DFT results

When Hf3Ti2WN6 in Pm, monoclinic is calculated with PET-OMat-S (machine-learned potential), the G_VRH is 133.0 GPa, the E_VRH is 342.1 GPa, the Voigt-Reuss-Hill Poisson ratio ν_VRH is 0.286, the longitudinal sound speed in the polycrystalline material is 6.199 km/s, the polycrystalline shear wave velocity is 3.394 km/s and the Debye temperature (elastic) is 510.2 K. When fcc palladium is calculated with PET-MAD-S 1.6 (machine-learned potential), the G_VRH is 39.28 GPa, the E_VRH is 109.6 GPa, the stiffness matrix element C11 is 199.1 GPa, the stiffness matrix element C12 is 161.8 GPa, the stiffness matrix element C44 is 64.27 GPa and the Voigt-Reuss-Hill Poisson ratio ν_VRH is 0.395. Experimentally, it has a shear modulus of 43 GPa (polycrystal, coarse-grained, fully dense), a Young's modulus of 117 GPa (99.5% purity), a C11 of 226.51 GPa (single crystal, 220 K), a C12 of 176.04 GPa (single crystal, 300 K), a C44 of 71.7 GPa (single crystal) and a Poisson's ratio of 0.39 (fcc, 298 K, annealed). We ran PET-OMAD-S (machine-learned potential) on Zn3In2Si3N8 in Pm, monoclinic and found that its G_VRH is 81.43 GPa and its E_VRH is 210.1 GPa. We ran SevenNet-0 (machine-learned potential) on YScIn2N4 in Cm, monoclinic and found that its G_VRH is 75.66 GPa, its E_VRH is 195.5 GPa, its Voigt-Reuss-Hill Poisson ratio ν_VRH is 0.292, its longitudinal sound speed in the polycrystalline material is 6.229 km/s, its polycrystalline shear wave velocity is 3.377 km/s and its Debye temperature (elastic) is 475.6 K. We ran MACE-MPA-0 (machine-learned potential) on Hf3TiCN3 in I4mm, tetragonal and found that its G_VRH is 179.1 GPa, its E_VRH is 444.9 GPa, its stiffness matrix element C11 is 574.1 GPa, its stiffness matrix element C12 is 156.9 GPa, its stiffness matrix element C13 is 147.6 GPa and its stiffness matrix element C33 is 536.3 GPa. We ran PET-OMat-S (machine-learned potential) on face-centered cubic nickel and found that its G_VRH is 93.12 GPa, its E_VRH is 242.9 GPa, its stiffness matrix element C11 is 283.6 GPa, its stiffness matrix element C12 is 168.3 GPa and its stiffness matrix element C44 is 128.4 GPa. In experiments on it, the shear modulus is 76 GPa (fcc), the Young's modulus is 200 GPa (fcc), the C11 is 250 GPa (298 K), the C12 is 152 GPa (fcc, single crystal) and the C44 is 123 GPa (single crystal, mean of published measurements). We ran PET-OMAD-S (machine-learned potential) on ScTaCd2As2 in F222 and found that its G_VRH is 36.95 GPa, its E_VRH is 99.49 GPa, its Voigt-Reuss-Hill Poisson ratio ν_VRH is 0.346, its longitudinal sound speed in the polycrystalline material is 4.176 km/s, its polycrystalline shear wave velocity is 2.025 km/s and its Debye temperature (elastic) is 256.4 K. We ran PBE+D3(BJ) on ZrSSe in P3m1, trigonal and found that its G_VRH is 26.88 GPa, its E_VRH is 65.24 GPa, its stiffness matrix element C11 is 123.5 GPa, its stiffness matrix element C12 is 25.27 GPa and its stiffness matrix element C13 is 9.47 GPa. We ran DFT (r2SCAN) on ScInO3 in R3c, rhombohedral and found that its G_VRH is 76.13 GPa, its E_VRH is 200.5 GPa, its stiffness matrix element C11 is 308.4 GPa, its stiffness matrix element C12 is 157.2 GPa and its stiffness matrix element C13 is 121.4 GPa. We ran PET-OMAD-S (machine-learned potential) on PbGe9 in Cm, monoclinic and found that its G_VRH is 30.90 GPa, its E_VRH is 78.44 GPa, its Voigt-Reuss-Hill Poisson ratio ν_VRH is 0.269, its longitudinal sound speed in the polycrystalline material is 4.085 km/s, its polycrystalline shear wave velocity is 2.296 km/s and its Debye temperature (elastic) is 262.3 K. When CuRhAl in Pmmm is calculated with PET-OMat-S (machine-learned potential), the G_VRH is 49.29 GPa, the E_VRH is 130.5 GPa, the Voigt-Reuss-Hill Poisson ratio ν_VRH is 0.324, the longitudinal sound speed in the polycrystalline material is 5.356 km/s, the polycrystalline shear wave velocity is 2.732 km/s and the Debye temperature (elastic) is 360.1 K. We ran MACE-MPA-0 (machine-learned potential) on CaLaTi2O6 in Fm-3m, cubic and found that its G_VRH is 94.18 GPa, its E_VRH is 243.9 GPa, its stiffness matrix element C11 is 344.9 GPa, its stiffness matrix element C12 is 124.4 GPa, its stiffness matrix element C44 is 84.78 GPa and its Voigt-Reuss-Hill Poisson ratio ν_VRH is 0.295. We ran revPBE on Au4NBr in P-43m, cubic and found that its G_VRH is 2.89 GPa, its E_VRH is 8.50 GPa, its stiffness matrix element C11 is 48.94 GPa, its stiffness matrix element C12 is 41.95 GPa and its stiffness matrix element C44 is 2.55 GPa. When Ga3PAsSb in Imm2 is calculated with PET-MAD-S 1.6 (machine-learned potential), the G_VRH is 39.78 GPa, the E_VRH is 98.31 GPa, the Voigt-Reuss-Hill Poisson ratio ν_VRH is 0.236, the Vickers hardness predicted by an empirical model is 6.008 GPa, the longitudinal sound speed in the polycrystalline material is 4.759 km/s and the polycrystalline shear wave velocity is 2.799 km/s. We ran PET-OMat-S (machine-learned potential) on NbMo in Pm-3m and found that its G_VRH is 56.25 GPa, its E_VRH is 155.0 GPa, its stiffness matrix element C11 is 335.4 GPa, its stiffness matrix element C12 is 149.0 GPa, its stiffness matrix element C44 is 39.62 GPa and its Voigt-Reuss-Hill Poisson ratio ν_VRH is 0.378. We ran PET-MAD-S 1.6 (machine-learned potential) on Cs2SBrF6 in Fm-3m, cubic and found that its G_VRH is 7.54 GPa, its E_VRH is 19.65 GPa, its stiffness matrix element C11 is 39.74 GPa, its stiffness matrix element C12 is 5.04 GPa, its stiffness matrix element C44 is 3.98 GPa and its Voigt-Reuss-Hill Poisson ratio ν_VRH is 0.303. When TiSn3S4Se4 in Cm is calculated with PET-OMAD-S (machine-learned potential), the G_VRH is 22.71 GPa, the E_VRH is 56.47 GPa, the Voigt-Reuss-Hill Poisson ratio ν_VRH is 0.243, the longitudinal sound speed in the polycrystalline material is 3.677 km/s, the polycrystalline shear wave velocity is 2.142 km/s and the Debye temperature (elastic) is 246.3 K. We ran PET-OMat-S (machine-learned potential) on cubic lead titanium oxide in Pm-3m, cubic (at the lattice parameters of BaTiO3) and found that its G_VRH is 77.55 GPa, its E_VRH is 196.2 GPa, its stiffness matrix element C11 is 222.8 GPa, its stiffness matrix element C12 is 96.98 GPa, its stiffness matrix element C44 is 89.21 GPa and its Voigt-Reuss-Hill Poisson ratio ν_VRH is 0.265. When unstrained PbTiO3 (P4mm) is measured, the Young's modulus is 81 GPa (298 K). When unstrained PbTiO3 (cubic paraelectric, Pm-3m) is measured, the C11 is 234 GPa (783 K) and the C44 is 62 GPa (783 K). When unstrained PbTiO3 (perovskite, P4mm) is measured, the Poisson's ratio is 0.2 (ceramic, approximate). When 4H-germanium in P63/mmc, hexagonal is calculated with Tersoff (force field), the G_VRH is 58.07 GPa, the E_VRH is 138.8 GPa, the stiffness matrix element C11 is 156.7 GPa, the stiffness matrix element C12 is 39.45 GPa, the stiffness matrix element C13 is 31.26 GPa and the stiffness matrix element C33 is 164.9 GPa. As measured, Ge (Fd-3m) has a shear modulus of 53.82 GPa (298 K, quasi-isotropic) and a Young's modulus of 130 GPa. We ran MACE-MPA-0 (machine-learned potential) on ScBi2InO6 in R-3, rhombohedral and found that its G_VRH is 50.93 GPa, its E_VRH is 128.8 GPa, its stiffness matrix element C11 is 200.7 GPa, its stiffness matrix element C12 is 83.33 GPa, its stiffness matrix element C13 is 35.22 GPa and its stiffness matrix element C33 is 139.2 GPa. We ran SevenNet-l3i5 (machine-learned potential) on ordered Ge0.5Sn1.5SiN4 in C2, monoclinic and found that its G_VRH is 64.35 GPa and its E_VRH is 168.9 GPa. When YScAlN3 in P3m1 is calculated with DFT (PBEsol), the G_VRH is 122.5 GPa, the E_VRH is 305.9 GPa, the stiffness matrix element C11 is 371.8 GPa, the stiffness matrix element C12 is 131.6 GPa and the stiffness matrix element C13 is 97.83 GPa. When ordered Fe2Ga0.5Al0.5B2 in Cmmm, orthorhombic is calculated with MACE-MPA-0 (machine-learned potential), the G_VRH is 130.1 GPa and the E_VRH is 320.4 GPa. When BaSnHf2O6 in P4/mmm, tetragonal is calculated with MACE-MPA-0 (machine-learned potential), the G_VRH is 77.31 GPa, the E_VRH is 201.0 GPa, the stiffness matrix element C11 is 305.7 GPa, the stiffness matrix element C12 is 99.69 GPa, the stiffness matrix element C13 is 95.30 GPa and the stiffness matrix element C33 is 314.6 GPa. We ran MACE-MPA-0 (machine-learned potential) on Ba2ScTaO6 in P4/mmm, tetragonal and found that its G_VRH is 90.91 GPa, its E_VRH is 226.2 GPa, its stiffness matrix element C11 is 290.4 GPa, its stiffness matrix element C12 is 90.58 GPa, its stiffness matrix element C13 is 81.45 GPa and its stiffness matrix element C33 is 242.5 GPa. We ran PET-OMat-S (machine-learned potential) on AlGaS3 in R3c, rhombohedral and found that its G_VRH is 37.74 GPa, its E_VRH is 99.23 GPa, its stiffness matrix element C11 is 154.1 GPa, its stiffness matrix element C12 is 69.60 GPa, its stiffness matrix element C13 is 50.83 GPa and its stiffness matrix element C33 is 154.2 GPa. We ran SevenNet-0 (machine-learned potential) on TaMnRuAl in F-43m, cubic and found that its G_VRH is 56.94 GPa, its E_VRH is 155.8 GPa, its stiffness matrix element C11 is 248.4 GPa, its stiffness matrix element C12 is 171.9 GPa, its stiffness matrix element C44 is 74.34 GPa and its Voigt-Reuss-Hill Poisson ratio ν_VRH is 0.368. We ran GFN1-xTB (tight binding) on ordered GaP0.6As0.4 in R3m, rhombohedral and found that its G_VRH is 35.36 GPa, its E_VRH is 89.56 GPa, its stiffness matrix element C11 is 116.9 GPa, its stiffness matrix element C12 is 40.80 GPa, its stiffness matrix element C13 is 33.67 GPa and its stiffness matrix element C33 is 124.8 GPa. When ordered SnS0.25Se0.75 in Pmmm, orthorhombic (at the lattice parameters of Cd4SSe3) is calculated with DFT (PBEsol), the G_VRH is 28.26 GPa and the E_VRH is 78.15 GPa. When zinc blende gallium bismide in F-43m, cubic is calculated with PET-OMAD-S (machine-learned potential), the G_VRH is 15.13 GPa, the E_VRH is 40.22 GPa, the stiffness matrix element C11 is 50.71 GPa, the stiffness matrix element C12 is 33.31 GPa, the stiffness matrix element C44 is 21.92 GPa and the Voigt-Reuss-Hill Poisson ratio ν_VRH is 0.329. We ran PET-MAD-S 1.6 (machine-learned potential) on In5GaSb3As3 in Cm and found that its G_VRH is 24.49 GPa and its E_VRH is 62.99 GPa. We ran PET-MAD-S 1.6 (machine-learned potential) on SnGeSi4 in P3m1 and found that its G_VRH is 42.01 GPa, its E_VRH is 105.8 GPa, its stiffness matrix element C11 is 132.9 GPa, its stiffness matrix element C12 is 45.42 GPa, its stiffness matrix element C13 is 37.63 GPa and its stiffness matrix element C33 is 153.6 GPa.